Computed values

r²SCAN+rVV10 gives HgCa3O4 (No. 12) a formation energy from the elements of -2.61 eV per atom.
r²SCAN+rVV10 predicts that BiSnCs (No. 187) has a formation energy from the elements of -0.38 eV per atom.
DFT-PBE predicts that Pd2TeI2 (P-6m2) has a formation energy from the elements of -0.28 eV per atom.
Experiment gives SnS (Pnma) a formation enthalpy of -100 kJ/mol (298 K). vdW-DF3-opt2 predicts that beta-SnS (Cmcm) has a formation energy from the elements of -0.53 eV per atom.
DFT-HSE06 gives NbRbO3 (No. 160) a formation energy from the elements of -2.51 eV per atom.
DFT-r2SCAN gives Li4P2S6 (P-31m) a formation energy from the elements of -1.02 eV per atom.
DFT-HSE06 predicts that MgRa2Cl6 (No. 225) has a formation energy from the elements of -2.43 eV per atom.
r²SCAN+rVV10 gives Sc2BaTe4 (No. 62) a formation energy from the elements of -1.66 eV per atom.
DFT-r2SCAN predicts that CrRbF4 (No. 123) has a formation energy from the elements of -3.13 eV per atom.
DFT-r2SCAN predicts that Bi2BaSb (No. 123) has a formation energy from the elements of -0.51 eV per atom.
optB86b-vdW gives Bi2GeI2 (No. 166) a formation energy from the elements of -0.15 eV per atom.
DFT-r2SCAN predicts that AlTiSi (No. 63) has a formation energy from the elements of -0.50 eV per atom.
r²SCAN+rVV10 predicts that TaSn2GaO6 (No. 146) has a formation energy from the elements of -2.16 eV per atom.
DFT-r2SCAN gives CsScTe3 (P21/c) (no spin) a formation energy from the elements of -1.10 eV per atom.
r²SCAN+rVV10 predicts that NaHfSe2 (P63/mmc) has a formation energy from the elements of -1.45 eV per atom.
As measured, In7Pd3 (Im-3m) has a formation enthalpy of -430 kJ/mol, or -0.4457 eV/atom (300 K, high-temperature direct drop calorimetry). DFT-r2SCAN predicts that In7Pd3 (No. 229) has a formation energy from the elements of -0.46 eV per atom.
rev-vdW-DF2 gives Hf5SbTe4 (Amm2) a formation energy from the elements of -0.64 eV per atom.
DFT-r2SCAN predicts that Hf2AsN (No. 194) has a formation energy from the elements of -1.42 eV per atom.
DFT-r2SCAN predicts that ReCaH8 (No. 8) has a formation energy from the elements of -0.19 eV per atom.
DFT-r2SCAN gives RbH3ClF3 (No. 146) a formation energy from the elements of -1.79 eV per atom.
DFT-r2SCAN gives SnAuLi (No. 216) a formation energy from the elements of -0.41 eV per atom.
DFT-r2SCAN gives LiCu2Br3 (Imm2) a formation energy from the elements of -0.80 eV per atom.
DFT-HSE06 predicts that BiB3O6 (No. 5) has a formation energy from the elements of -2.15 eV per atom.
r²SCAN+rVV10 predicts that In6Pb3Sr2Te5 (No. 123) has a formation energy from the elements of -0.63 eV per atom.
Measurements on HI3O8 (P21/c) find a formation enthalpy of -92.2 kcal/mol, or -0.333 eV/atom (298 K). r²SCAN+D4 predicts that HI3O8 (P21/c) has a formation energy from the elements of -0.38 eV per atom.
r²SCAN+rVV10 gives As2O3Te2Cl8 (No. 147) a formation energy from the elements of -0.94 eV per atom.
DFT-r2SCAN gives InYLi2O4 (No. 119) a formation energy from the elements of -2.52 eV per atom.
DFT-r2SCAN gives Bi3Zr5As (No. 193) a formation energy from the elements of -0.66 eV per atom.
DFT-r2SCAN predicts that MgLiSCl (No. 129) has a formation energy from the elements of -1.86 eV per atom.
DFT-r2SCAN predicts that delafossite ScCuO2 (No. 166) has a formation energy from the elements of -2.59 eV per atom.
DFT-r2SCAN predicts that Rh2Ca2H5 (No. 123) has a formation energy from the elements of -0.64 eV per atom.
DFT-r2SCAN predicts that Sn4IrMg (No. 140) has a formation energy from the elements of -0.14 eV per atom.